DFT results

HSE06+D3(BJ) predicts that In4SSeTe4 [Pm] has a computed E_g (direct) of 0.413 eV.

GW (G0W0@r2SCAN) predicts that K4H2ClBr [P2/m] (at 4 GPa) has a computed E_g (direct) of 7.087 eV.

DD-RSH-CAM predicts that tetragonal YSc2InN4 [I4/mmm, no. 139] (+2% strain along the [110] axis, no transverse cell relaxation) has a computed E_g (direct) of 1.814 eV.

HSE06 gives Ag2ZnSiS2Se2 [Fmm2] a computed E_g (direct) of 1.773 eV and a harmonic mean of the directional hole effective masses of 0.707 m_e.

PBE0 predicts that tetragonal In3P2Bi [I-4m2, no. 119] (using the In3P2Sb cell parameters) has a computed E_g (direct) of 0.595 eV.

In experiments on ZnSiP2 (I-42d), the smallest direct gap is 2.96 eV (300 K, electroreflectance). HSE06 predicts that chalcopyrite ZnSiP2 has a computed E_g (direct) of 2.006 eV.

When unstrained Ag2CdSiS4 (Pmn21) is measured, the band gap is 2.56 eV (powder, diffuse reflectance). PBEsol+D3 predicts that orthorhombic Ag2CdSiS4 [Pmn2_1, no. 31] (+1.6% (010) biaxial strain) has a computed E_g (direct) of 1.255 eV.

PBEsol predicts that orthorhombic Zn3TeS2 [I2_12_12_1, no. 24] (+3% (001) biaxial strain) has a computed E_g (direct) of 0.715 eV.

HSE06 predicts that cubic Ba2TlTaO6 [Fm-3m, no. 225] has a computed E_g (direct) of 4.286 eV.

PBEsol predicts that rhombohedral ScGaN2 [R-3m, no. 166] (under 2.5 GPa pressure) has a computed E_g (direct) of 2.855 eV.

r2SCAN predicts that trigonal BeCd3Te4 [P3m1, no. 156] has a computed E_g (direct) of 1.474 eV.

mBEEF predicts that orthorhombic Cs2PdSe2 [Immm, no. 71] has a computed E_g (direct) of 1.747 eV.